InGa2AlO6 in R3, rhombohedral, point defect Si(Ga) (site 2 of 2), 1 of 8 replaced by SevenNet-0 (machine-learned potential) → substitution energy E_sub -1.67 eV
ordered SnS0.5Se1.5 in P-1, triclinic, neutral point defect S(Se) (site 2 of 3), 24 atoms/cell by rev-vdW-DF2 → computed widest band gap in the vicinity of the Fermi level 0.495 eV, computed occupied-unoccupied gap 0.495 eV
Mg2CdZn3O6 in C2, monoclinic by r2SCAN+D3(BJ)-ATM → directional harmonic mean hole mass ⟨1/mh*⟩⁻¹ 0.780 m_0
WSTe in Pm, monoclinic, isolated sheet, 1L by r2SCAN+rVV10 → WF 4.54 eV
orthorhombic SrHfO3 in Pnma, orthorhombic, neutral point defect V(Sr), 40 atoms/cell by r²SCAN → average outward breathing displacement of the defect's nearest neighbours 0.192 Å, greatest distance moved by any host atom 0.357 Å
Ga, (010) surface slab, thickness ≈ 12 Å by r²SCAN → WF 4.56 eV
Li2AuGe in F-43m, cubic, point defect Ag(Au), 1 of 8 replaced by PBE → average DOS within approximately ±0.4 eV of the Fermi level 0.252 states/eV per atom
rhombohedral CrCl3 in R-3, rhombohedral, point defect Mn(Cr), 1 of 8 replaced by rVV10 (remark: doubtful) → maximum local spin moment 2.595 Bohr magnetons
AlInO3 in R3c, rhombohedral by HSE06@PBE → computed direct band gap 4.032 eV
SnSb in Pmna, orthorhombic, (100)-oriented surface, 6.0 Å thick layer by PBEsol → surface energy γ 0.35 J/m^2
HfSiO4 in F-43m, cubic, (110)-oriented surface, 8.7 Å thick layer by vdW-DF-cx → E_vac − E_VBM 5.67 eV
Zr3CN2 in P-3m1, trigonal, point defect Sc(Zr) (next to 6 N), 1 of 12 replaced by PBEsol → lattice constant a 3.250 Å, unit-cell edge length c 7.933 Å, ⟨d⟩ from the doped site to its 6 NNs 2.266 Å, relative change in volume per atom -0.409 %
Ti4Ni4GeSi3 in Pm by PBEsol (remark: doubtful: the average over energy may be far from the value at the Fermi level itself, and can even change the other way) → average DOS within approximately ±0.4 eV of the Fermi level 0.536 states/eV per atom
MnP in Pnma, orthorhombic, (100)-oriented surface, 7.7 Å thick layer by PBEsol → nearest-neighbor distance averaged over all atoms 2.258 Å, z_max − z_min of the slab's atomic positions 6.984 Å, shortest interatomic distance 2.250 Å
Na6PbO5 in I4mm by PBE → lattice constant a 7.824 Å, unit-cell edge length c 5.635 Å; vs experiment: a = 7.707, c = 5.545 Å (diffraction)
Fe5PtNi4 in P2/m, monoclinic by PBE → average DOS within approximately ±0.4 eV of the Fermi level 0.776 states/eV per atom, spin polarisation in the vicinity of the Fermi level -46.21 %, maximum local spin moment 2.695 Bohr magnetons